- Li2TiN2 in P-3m1, +2.4% uniaxial strain along [1-100], other dimensions held: r2SCAN strain energy 5.911 meV atom⁻¹, uniaxial normal stress (compression negative) 8.806 GPa
- ZrPdSi in F-43m: LDA V/N 17.9 Å^3/atom
- tetragonal AlAgGeO4 in #82: r2SCAN static relative permittivity 6.7
- tetragonal HfMgN2 in #141, +2.4% axial strain in the [100] direction: HSE06 computed E_g (direct) 1.743 eV
- trigonal ordered Hg0.25Zn0.75Te in #156: PBEsol Debye temperature from elastic wave velocities 191.6 K
- tetragonal ordered Ga2Si0.5Ge0.5Se in #82: r2SCAN+D3(BJ) harmonic mean of the directional hole effective masses 0.179 m0, highest Γ-point phonon frequency of the simulation cell 401.0 1/cm, ΔE_mix vs. I-42d Ga2SiSe and I-42d Ga2GeSe 0.299 meV atom⁻¹
- monoclinic Li3Tl2I5 in #12: HSE06 highest Γ-point phonon frequency of the simulation cell 301.2 1/cm
- BeO in P42/mnm: HSE06 computed bandgap energy 9.10 eV; vs experimental value: BeO (P63mc): band gap = 10.6 eV
- orthorhombic Zn2Ag4Ge in #65: HSE06 formation energy 0.06 eV/atom
- beta1-AlCu3 in #225, under uniaxial strain of +2% in the [001] direction, other dimensions fixed: PBEsol lowest ω_opt(Γ) (< 0 if imaginary) 152.1 1/cm
- rhombohedral AgCa2NaBr6 in #146: PBEsol compression modulus 28 GPa
- orthorhombic Al2GaP2As in #44: evGW0@r2SCAN computed bandgap energy 2.28 eV
- Ta2PtAl3 in R-3m: HSE06 (remark: doubtful: it includes the strain energy of another functional's geometry) formation energy -0.72 eV/atom
- monoclinic InAg4Au in #6: r2SCAN near-Fermi-level density of states (DOS, window half-width ≈ 0.4 eV) 0.264 states/eV per atom, highest Γ-point phonon frequency of the simulation cell 178.2 1/cm
- MgIr2In in Fm-3m: PET-OMAD-S (machine-learned potential) V/N 15.6 Å^3/atom
- monoclinic HfSeTe in #12: HSE06 computed E_g (direct) 0.575 eV
- tetragonal FeS in #129, +1% axial strain in the [100] direction: rVV10 V/N 16.4 Å^3/atom; vs experimental value: unstrained FeS (P4/nmm): volume = 17.03 Å³/atom (298 K, diffraction)
- TlZnRhI6 in P312: r2SCAN CBM effective mass 0.77 m0
- orthorhombic ordered In0.8Ga0.2As in #44, at the lattice parameters of In4GaP5: PBEsol computed bandgap energy 0.24 eV; vs experimental value: In0.8Ga0.2As (alloy, zinc blende, F-43m): band gap = 0.55 eV (film, 77 K, photoluminescence)
- ZnPbP2 in P-4m2: r2SCAN formation energy -0.08 eV/atom
- monoclinic Nb3TaP3N in #8: MS0 near-Fermi-level density of states (DOS, window half-width ≈ 0.4 eV) 0.180 states/eV per atom
- LaIr2Al2 in I4/mmm, on the lattice of LaIr2Ga2: PBEsol near-Fermi-level density of states (DOS, window half-width ≈ 0.2 eV) 0.503 states/eV per atom, Drude plasma energy ħω_p averaged over directions 4.629 eV, unscreened plasma energy in the basal plane 3.771 eV, free-carrier plasma energy in the c direction 5.986 eV, product of resistivity and electron mean free path, averaged over directions 13.67 10⁻¹⁶ Ω m², ρλ figure of merit for basal-plane transport 20.59 10⁻¹⁶ Ω m²
- Pt2AuIn in P4/mmm: LDA near-Fermi-level density of states (DOS, window half-width ≈ 0.2 eV) 0.173 states/eV per atom, average band velocity magnitude at E_F 5.117 10⁵ m/s
- orthorhombic ordered In0.5Al0.5As0.5Sb0.5 in #25, +1.2% axial strain in the [010] direction: PBEsol strain energy 0.930 meV atom⁻¹, uniaxial normal stress (compression negative) 0.873 GPa
- monoclinic BiO2 in #15: TM V/N 14.1 Å^3/atom; vs experimental value: volume = 13.98 Å³/atom (diffraction)
- trigonal ZnLiRbF6 in #149, -1.5% axial strain in the [0001] direction: LDA (remark: doubtful: the average over energy may be far from the value at the Fermi level itself, and can even change the other way) near-Fermi-level density of states (DOS, window half-width ≈ 0.2 eV) 1.238 states/eV per atom
- orthorhombic Sn2MgP2 in #36: LDA (remark: doubtful: it includes the strain energy of another functional's geometry) formation energy -0.19 eV/atom
- monoclinic SnZrTiS6 in #8: LDA harmonic mean of the directional hole effective masses 0.927 m0
- orthorhombic ordered Sc0.5Al0.5N in #59, -1.5% axial strain in the [100] direction: r2SCAN lattice parameter along the a axis 2.961 Å, lattice parameter b 4.404 Å, c lattice constant 6.024 Å, volumetric mass density 4.225 g/cm^3, average distance from each atom to its closest neighbor 2.058 Å, shortest N nearest-neighbour distance 2.008 Å
- monoclinic CdAu2SiSeTe3 in #8: r2SCAN formation energy -0.18 eV/atom
- tetragonal GaNi2Cd in #123: PBEsol compression modulus 149 GPa
- triclinic ordered CuIn0.5Al0.5S0.5Se1.5 in #1: MACE-MPA-0+D3(BJ) (machine-learned potential) lowest ω_opt(Γ) (< 0 if imaginary) 57.47 1/cm